DFT results

crystal  symmetry  case  experimental value  theory  volume [Å3/atom]
Li2SrPbAs2  P-3m1  -  -  hybrid DFT (HSE06)  22.7
cesium hexafluoroaurate(V)  R-3m  +0.5% equibiaxial strain in (0001)  -  SCAN+rVV10  17.5
AlPtCa  P4/nmm  -  AlPtCa (Pnma): volume = 19.82 Å³/atom (293 K, diffraction)  PET-MAD-S 1.6 (machine-learned potential)  21.1
BaTiF6  R-3m  -  -  DFT-PBEsol  14.1
indium orthophosphate  Cmmm  -  InPO4 (Cmcm): volume = 11.75 Å³/atom (diffraction)  DFT (r2SCAN)  10.0
Pd₂PtMg₃  P4/mmm  -  -  hybrid DFT (HSE06)  15.7
SnF₃  Fm-3m  -  -  SCAN+rVV10  20.4
Ge₆SiC  R3m  ε_[0001] = +0.5%, uniaxial  -  hybrid DFT (HSE06)  19.8
TiAg3  P63/mmc  -  -  SevenNet-l3i5 (machine-learned potential)  17.7
Sn₃Ni₂Cu₄Sb₃  R32  -  -  DFT (LDA)  17.5
gallium orthoniobate  I4₁md  -  GaNbO4 (C2): volume = 12.59 Å³/atom (diffraction)  DFT (r2SCAN)  10.9
TaYAs  I4/mmm  -  -  PET-OMat-S (machine-learned potential)  20.5
CdMgCs₂Br₆  Fm-3m  -  -  PET-MAD-S 1.6 (machine-learned potential)  32.5
SnIrRhHf  F-43m  -  -  SevenNet-0 (machine-learned potential)  17.3
MgBa₂O₃  P-3m1  -  -  rigid-ion Morse (force field)  16.3
Ni₂TiHfSi₈  P2/m  -  -  AM05  14.8
chalcopyrite copper gallium ditelluride  I-42d  ε_[110] = +3%, uniaxial  -  PBEsol+D3(BJ)  26.1
WZn₂CdAs₄  I-42m  -  -  DFT (r2SCAN)  24.0
Ni₂Ti  Fd-3m  -  -  hybrid DFT (HSE06)  12.2
NiIrLa  P-6m2  -  -  BLYP  21.9
CuHSe  P-1  -  -  r2SCAN+D3(BJ)  17.3
VMo3Cu4Al4  I4mm  at 16 GPa  -  hybrid DFT (HSE06)  12.8
D019 SnTi₃  -  -  -  CHGNet 0.3.0 (machine-learned potential)  18.0
ZrCo5  F-43m  -  -  DFT (r2SCAN)  12.6